Computed values

Compound, Symmetry, Case, measured, Method, Remark, Result
Cs₃Mn₂F₉, P6₃/mmc, -, -, PBE+U, -, net spin moment 0.6 μB/atom
SiGe, Pmma, -2.4% [001] uniaxial strain, -, PBE, -, volume 22 Å³ per atom
Al₂Cu, I4/mmm, 9 GPa, Al2Cu (I4/mcm) at ambient pressure: volume = 14.96 Å³/atom (diffraction), SevenNet-l3i5 (machine-learned potential), -, volume 13 Å³ per atom
Na₃PaF₈, I4/mmm, "uniaxial strain ∥ [001]: +2.4%, transverse dimensions constant", -, r2SCAN, without LO-TO splitting, highest-frequency Γ mode without LO–TO splitting 536 cm⁻¹
WMo₃Te₈, Imm2, (010)-plane biaxial strain: +2%, -, rev-vdW-DF2, -, cell parameter a 3.606 Å; b-axis length 27.83 Å; length of lattice vector c 6.245 Å; ρ 7.909 g/cc; average distance from each atom to its closest neighbor 2.746 Å; d_min(Te–first shell) 2.745 Å
alpha-NaOH, Cmcm, -, "a = 3.404 Å (alpha, orthorhombic, 300 K, Cmcm setting, synchrotron powder X-ray diffraction, on the paper's own axes), density = 2.03 g/cm³", PBE, -, cell parameter a 3.435 Å; length of lattice vector c 3.420 Å; ρ 1.957 g/cc; average distance from each atom to its closest neighbor 1.425 Å; shortest distance between sodium and a neighbouring atom 2.332 Å
SnSi₃O₈, C2, -, -, PBE0@PBE, -, theoretical Eg 6.3 eV
Mg₃V₂As₃, R32, -, -, PET-OMat-S (machine-learned potential), without LO-TO splitting, highest-frequency Γ mode without LO–TO splitting 360 cm⁻¹